Computed values

Crystal; Space group; Method; Remark; Result; measured
Ba2InMoO6; #139; r2SCAN+U; -; bulk modulus 155 GPa; -
L21 Pd2SnY; -; r2SCAN; metallic, and in good metals electrons carry most of the heat; "electronic thermal conductivity by Wiedemann Franz at 300 K 7.3 W/(m K); bulk over shear modulus 5.63; longitudinal sound speed 4.01 km/s; transverse sound speed 1.52 km/s; mean sound speed 1.72 km/s; Debye temperature 192 K; minimum lattice thermal conductivity 0.55 W/(m K)"; Debye temperature 210 K (cubic L21 Heusler, ceramic, calorimetric, relaxation calorimetry)
Ag2GeMn2S6; #12; r2SCAN + SOC; -; "magnetic anisotropy constant 0.53 MJ/m³; magnetic anisotropy energy 0.35 meV per magnetic atom"; -
dipotassium peroxide; #64; r2SCAN; -; "elastic constant (C11) 70.7 GPa; elastic constant (C12) 24.7 GPa; elastic constant (C13) 27.4 GPa; elastic constant (C22) 54.6 GPa; elastic constant (C23) 29.1 GPa; elastic constant (C33) 50.4 GPa"; -
Sn3Ti13; #38; r2SCAN; -; "nearest neighbours (Ti–Ti) 2.75 Å; nearest neighbours (Ti–Sn) 2.85 Å"; -
Ge3Ir6SiSr; #187; r2SCAN; -; resistivity times mean free path along worst axis 22.2 ×10⁻¹⁶ Ω m²; -
Ni6SiSn2; #189; r2SCAN; -; calculated band gap 0.00 eV; -
AmI6NaRb2; #166; r2SCAN+rVV10; -; "site moments (Am) 6.00 μB; site moments (I) -0.03 μB"; -
AgCuZnZr; #216; r2SCAN; -; "mean Bader basin volume (Zr) 14.2 Å³; mean Bader basin volume (Cu) 16.2 Å³; mean Bader basin volume (Ag) 19.6 Å³; mean Bader basin volume (Zn) 14.8 Å³"; -
O6Te2Ti; #14; r2SCAN; -; "elastic constant (C44) 44.6 GPa; elastic constant (C55) 29.4 GPa; elastic constant (C66) 40.5 GPa; elastic constant (C15) 20.5 GPa; elastic constant (C25) 22.6 GPa; elastic constant (C35) 7.8 GPa"; -
AgBiLi2; #216; r2SCAN; -; "permittivity at 633 nm (ε1) 7.8; permittivity at 633 nm (ε2) 12"; -
Hf2MoPt; #123; r2SCAN; -; bulk modulus 184 GPa; -